First-principles data

WCr2PtC [P4/mmm], -0.5% biaxial strain in the (001) plane by DFT-PBEsol => volume 12.0 Å³/atom
Ag₅Si [Amm2] by DFT-r2SCAN => density of states within about 0.2 eV of the Fermi level 0.263 states/eV per atom
TlNiAlF₆ [P312], (0001) plane strained biaxially by +3.6% by PBEsol+U => hole mass (harmonic mean over directions) 1.300 m_e, largest spin moment on one atom 1.794 μB, energy relative to the unstrained cell 12.85 meV/atom, mean in-plane stress, positive in tension 3.723 GPa
Mn₂SnAl [P4/mmm] by optB86b-vdW => volume 14.7 Å³/atom
alpha′-Ag₃In, +1.2% uniaxial strain parallel to [111] by PET-OMat-S (machine-learned potential) => volume 19.1 Å³/atom; vs observed: unstrained Ag3In (Pm-3m): volume = 17.79 Å³/atom (diffraction)
Ga₆PAs₅ [C2], +2% uniaxial strain parallel to [100] by DFT-HSE06 => lattice constant a 12.88 Å, lattice constant b 5.603 Å, lattice constant c 7.996 Å, density 5.020 g/cm³, mean distance to the nearest neighbour 2.429 Å, shortest distance from As to its first shell of neighbours 2.451 Å
Mn₅Tl₂Al [I4/mmm] by DFT (LDA) (remark: not the ground state; doubtful: it includes the strain energy of another functional's geometry) => formation energy 0.45 eV/atom
Gd₂AuAs₃ [Pnma] by PBE+U => volume 23.1 Å³/atom